Simulation summary

r2SCAN gives full-Heusler Fe2NbAl (Fm-3m) a net spin moment of 0.00 Bohr magnetons per atom.
diffusion Monte Carlo on cohesion (with LDA's fixed nodes) gives NaScS₂ (R3̄m, no. 166) a diffusion Monte Carlo cohesive energy of 4.76 eV/atom.
r2SCAN+U gives KNiAsO₄ (R3̄, no. 148) a net spin moment of 0.00 Bohr magnetons per atom.
optB86b-vdW gives ordered TaTe₀.₅Se₁.₅ (R3m, no. 160) a ΔHf of -0.68 eV/atom.
HSE06+D3 predicts that MoSeBr (F4̄3m, no. 216) has a net spin moment of 0.00 Bohr magnetons per atom.
r2SCAN predicts that NaAlP2S6 (Fdd2) has a mass density of 2.14 g cm⁻³, a formation energy with respect to competing phases of -38 meV atom⁻¹ and a crystal binding energy relative to isolated atoms of 3.69 eV/atom.
r2SCAN+rVV10 predicts that ordered Rb₀.₅Li₀.₅Br (Cmcm, no. 63) has a modulus of rigidity (G) of 8 GPa and a Young's modulus of 21 GPa.
r2SCAN+U predicts that iron(II) chromate (FeCrO₄) (I4̄m2, no. 119) has a ΔHf of -1.57 eV/atom.
r2SCAN+rVV10 predicts that strontium copper oxychloride (Sr₂CuO₂Cl₂) (I4/mmm, no. 139) has a mass density of 4.68 g cm⁻³, a formation energy with respect to competing phases of -27 meV atom⁻¹ and a crystal binding energy relative to isolated atoms of 4.79 eV/atom.
r2SCAN predicts that BaAcScHfO₆ (P2₁, no. 4) has a mass density of 7.98 g cm⁻³, a formation energy with respect to competing phases of 5 meV atom⁻¹ and a crystal binding energy relative to isolated atoms of 7.03 eV/atom.
HSE06 predicts that orthorhombic NaTaO3 (Pnma) has a ΔHf of -2.74 eV/atom. Experimentally, NaTaO3 (Pnma) has a formation enthalpy of -1378 kJ/mol (orthorhombic perovskite, powder, 298 K, oxide melt solution calorimetry with thermochemical cycle).
r2SCAN+rVV10 gives AgCu₃S₅ (R3m, no. 160) a mass density of 4.50 g cm⁻³, a formation energy with respect to competing phases of 150 meV atom⁻¹, a crystal binding energy relative to isolated atoms of 3.51 eV/atom and a density of states at the Fermi energy of 0.44 per eV per atom.
PBE predicts that Cs₂AgAuBr₆ (I4/mmm, no. 139) has a net spin moment of 0.00 Bohr magnetons per atom.
r2SCAN+U predicts that Li₂NiMnO₄ (P2, no. 3) has a calculated smallest valence-to-conduction band separation at the same k-point of 2.01 eV.
HSE06 predicts that LiCaAs (Pnma, no. 62) has a calculated band gap of 1.80 eV.
r2SCAN gives LiRh₈ (I4/mmm, no. 139) a ΔHf of 0.01 eV/atom.
r2SCAN gives silver tetrafluoroaurate (AgAuF₄) (C2/m, no. 12) a cell volume per atom of 15.2 Å³/atom. Experimentally, AgAuF4 (I4/mcm) has a volume of 15.12 Å³/atom (diffraction).
PBE against the same mixture predicts that palmierite-type Ba3Nb2O8 (R-3m) (compare: mixture) has an E(compound) − E(competing-phase mixture) in DFT-PBE of -7 meV atom⁻¹.
r2SCAN predicts that double perovskite Sr₂ScSbO₆ (P2₁/c, no. 14) has a calculated smallest valence-to-conduction band separation at the same k-point of 4.55 eV.
HSE06 gives BePO₂N (Cc, no. 9) a ΔHf of -2.00 eV/atom.
r2SCAN gives Hf(AsO₄)Cl (P1̄, no. 2) a cell volume per atom of 16.9 Å³/atom.
r2SCAN+rVV10 with independent particles and HSE06's gap, where absorption reaches 1 per μm gives KAg₂BS₃ (P2/c, no. 13) (gap: HSE06, wavelength: 589, thickness: 500) a photon energy at α = 1 × 10⁴ cm⁻¹ of 3.09 eV.
r2SCAN+D4 predicts that P2H9Cl7 (P1) has a mass density of 1.58 g cm⁻³ and a formation energy with respect to competing phases of 19 meV atom⁻¹.
r2SCAN+rVV10 gives Rb₂NaGdCl₆ (P2₁/c, no. 14) (remark: the crystal is unstable) a hydrolysis energy (forming HCl) of 0.19 eV per H₂O.
r2SCAN+U predicts that cobalt titanate (CoTiO₃) (R3c, no. 161) has a mass density of 4.99 g cm⁻³ and a formation energy with respect to competing phases of 19 meV atom⁻¹. When CoTiO3 (ilmenite type, R-3) is measured, the density is 4.986 g/cm³ (298 K, X-ray diffraction).
PBE predicts that grattarolaite (Fe₃O₃(PO₄)) (R3m, no. 160) has a ΔHf of -1.56 eV/atom.
r2SCAN+U gives LiMoF₆ (P1̄, no. 2) a cell volume per atom of 12.8 Å³/atom.
r2SCAN gives OsSbAs (P21/c) a net spin moment of 0.00 Bohr magnetons per atom.
HSE06 gives Hg₃C₂H₂ (I2₁3, no. 199) a calculated band gap of 3.88 eV.
r2SCAN predicts that YCo4 (I4/mmm) has a largest atomic magnetic moment of 1.94 μ_B, a μ0M of 1.04 T, a magnitude of the spin polarization at the Fermi level of 50 % and a lowest energy among non-FM spin configurations, referenced to FM of 71 meV per magnetic atom.
r2SCAN predicts that CeRhSi (P2₁3, no. 198) has a ΔHf of -0.99 eV/atom.
HSEsol gives lithium aluminum telluride (LiAlTe₂) (P4̄m2, no. 115) a net spin moment of 0.00 Bohr magnetons per atom.